DFT results

rVV10+SOC gives ErSBr (Pmmn) a largest on-site spin moment of 2.666 Bohr magnetons and a maximum magnitude of the site-projected orbital moment of 2.008 Bohr magnetons.

MACE-MPA-0 (machine-learned potential) predicts that DyLi2Pb (Fm-3m) has an incompressibility of 26 GPa.

DFT (LDA) gives Sc2Si4O11 (P-1) (uniaxial strain ∥ [100]: +1.6%) an electron effective mass of 1.95 m_e.

HSE06+D3 gives CS2 (P4_2/mnm) ((001) in-plane biaxial strain of +0.75%) a volume per atom of 31.2 Å3/atom.

DFT-HSE06 gives CoCaSb2 (P4/nmm) a magnetic moment of 0.45 μB per atom.

DFT-PBEsol gives InCoSc2 (P4/mmm) (remark: doubtful) a magnetic moment of 0.16 μB per atom.

DFT-r2SCAN predicts that B1 SrO has a reciprocal of the direction-averaged inverse hole effective mass of 0.884 m_e, a G_Hill of 59.94 GPa, a VRH Young's modulus of 148.2 GPa, an elastic modulus C11 of 185.0 GPa and an elastic modulus C12 of 47.93 GPa. As measured, it has a shear modulus of 58.1 GPa (298 K), a Young's modulus of 146.9 GPa (240 K, Hill average of single-crystal elastic constants), a C11 of 160.1 GPa (rock salt, single crystal) and a C12 of 43.5 GPa (rock salt, single crystal).

DFT-r2SCAN predicts that AlCo3U2 (P6_3/mmc) (remark: without LO-TO splitting) has a top zone-centre optical mode of 418 cm^-1.

DFT-r2SCAN gives Mo2CrNbC2N2 (P-3m1) a N(E) within ~0.4 eV of E_F of 0.386 states/eV per atom.

PET-OMAD-S+D3(BJ) (machine-learned potential) predicts that S (P21/c) (-3.6% uniaxial strain along [001]) has a volume per atom of 21.6 Å3/atom. As measured, unstrained S (Fddd) has a volume of 25.76 Å³/atom (298 K, diffraction).

DFT-r2SCAN predicts that CsBrF2 (R-3m) (at the lattice parameters of CsClF2) has an average distance from each atom to its closest neighbor of 2.223 Å and an average Br-site bond length (2 nearest neighbors) of 1.969 Å.

PET-OMat-S (machine-learned potential) gives Cd3AsCl3 (Pm) a G_Hill of 6.38 GPa, a VRH Young's modulus of 16.64 GPa, a Hill-averaged Poisson ratio of 0.304, a longitudinal sound speed in the polycrystalline material of 2.491 km s⁻¹, an aggregate shear-wave velocity V_S of 1.322 km s⁻¹ and a Debye temperature from elastic constants of 136.2 K.